Simulation summary

Task: estimate the r2SCAN+rVV10 result for the nickel silicide NiSi₂ in Fm3̄m.
Answer: mean atomic volume 12.9 A^3/atom
In experiments on NiSi2 (Fm-3m), the volume is 13.17 Å³/atom (diffraction).

Task: estimate the r2SCAN meta-GGA result for Al4 Li1 N1 O6 Ra1 in P6₃mc.
Answer: shallow-donor binding energy in the hydrogenic effective-mass approximation 54.38 meV, effective donor Bohr radius aD 11.5 Å and total (electronic + ionic) dielectric constant ε0 for screening of a point charge 11.7

Task: estimate the r2SCAN meta-GGA result for the samarium ruthenium aluminum boride SmRu₂Al₂B in P4/mmm.
Answer: formation energy from the elements -0.70 eV per atom

Q: What does r2SCAN+rVV10 give for ordered Ba₀.₅Sr₀.₅Pt in Pmmn?
A: The mean atomic volume is 27.4 A^3/atom.

Q: What does HSE06 momentum matrix elements and transition energies give for GaN:Sr?
A: The electron capture coefficient (radiative) is 0.186 10⁻¹³ cm³/s.

Task: estimate the r2SCAN meta-GGA result for B12 Ni3 S8 in R3̄m.
Answer: elastic shear modulus 68 GPa and modulus of elasticity in tension 172 GPa

Q: What does GGA-PBE give for the (0 0 1) surface plane of potassium aluminum silicide KAlSi in P4/nmm?
A: The surface energy σ is 0.08 J m-2.

Q: What does r2SCAN meta-GGA give for Ni2Ga2Si in P3m1?
A: The net spin moment is 0.00 Bohr magnetons per atom.

Q: What does r2SCAN+rVV10 give for the barium silver sulfide BaAg₄S₃ in P1̄?
A: The mean atomic volume is 23.0 A^3/atom.

Task: estimate the r2SCAN+rVV10 result for half-Heusler LiInGe.
Answer: net spin moment 0.00 Bohr magnetons per atom

Task: estimate the r2SCAN+rVV10 result for the copper beryllium iodide Cu₂BeI₄ in I4₁/a.
Answer: calculated band gap 3.06 eV

Task: estimate the r2SCAN meta-GGA result for the terbium nickel arsenide TbNi₂As₂ in Pnma.
Answer: mean atomic volume 16.8 A^3/atom

Task: estimate the VASP (PBEsol with hybrid band edges) result for Ge, doped with 10^20.11 cm⁻³ Ga, grown at 600 °C.
Answer: decimal logarithm of the hole number density per cubic centimetre 20.11, log10(compensating charge concentration [cm^-3]) 12.41 and dopant supersaturation -0.160 eV

Q: What does r2SCAN meta-GGA give for CuTaRe2S4 in P-1?
A: The net spin moment is 0.00 Bohr magnetons per atom.

Task: estimate the r2SCAN+rVV10 result for Cd2 Ge1 O4 in Ama2.
Answer: density 6.58 g/cm3 and E_coh per atom 4.17 eV per atom
Experiment gives Cd2 Ge1 O4 (olivine, Pnma) a density of 6.4 g/cm³ (direct density measurement).

Q: What does r2SCAN meta-GGA give for H1 Li5 O3 in P2₁/m?
A: The density is 1.90 g/cm3, the formation energy with respect to competing phases is 25 meV/atom and the E_coh per atom is 3.93 eV per atom.

Q: What does our DFT code (PBE) give for the Cu-decorated Σ7(213̄0) boundary of Ti?
A: The grain boundary energy is 0.415 J m-2, the solute segregation energy is -0.489 eV per solute, the segregation energy for the most loosely bound solute is -0.489 eV and the GB expansion δz is 0.373 Å.

Q: What does r2SCAN meta-GGA give for KNaO in Cm?
A: The mean atomic volume is 17.1 A^3/atom.

Task: estimate the r2SCAN meta-GGA result for the barium vanadium oxide Ba₃V₂O₈ in R3̄m.
Answer: hole self-trapping energy 0.67 eV and ε_STH − ε_VBM 2.06 eV

Task: estimate the HSE06 hybrid DFT result for B3 BeSe.
Answer: calculated smallest valence-to-conduction band separation at the same k-point 5.38 eV
In the lab, it shows a smallest direct gap of 5.5 eV (zincblende, direct gap at zone centre).

Q: What does r2SCAN meta-GGA give for intermetallic SmPd₂Pb in Fm3̄m?
A: The mean atomic volume is 20.7 A^3/atom.

Q: What does r2SCAN meta-GGA give for the sodium platinum arsenide NaPtAs in I4₁md?
A: The density is 7.65 g/cm3, the formation energy with respect to competing phases is 86 meV/atom, the E_coh per atom is 3.74 eV per atom and the DOS at the Fermi level is 0.29 per eV per atom.

Q: What does r2SCAN meta-GGA give for YZr3Si4 in Pmmn?
A: The density is 5.31 g/cm3 and the E_coh per atom is 5.90 eV per atom.

Q: What does DD-RSH-CAM, with the vacuum from r2SCAN+rVV10 give for Li2 O3 Se1 (0 0 1) in C2/m?
A: The DD-RSH-CAM electron affinity is 0.32 eV and the ionisation potential of the most stable crystal face calculated with DD-RSH-CAM is 8.01 eV.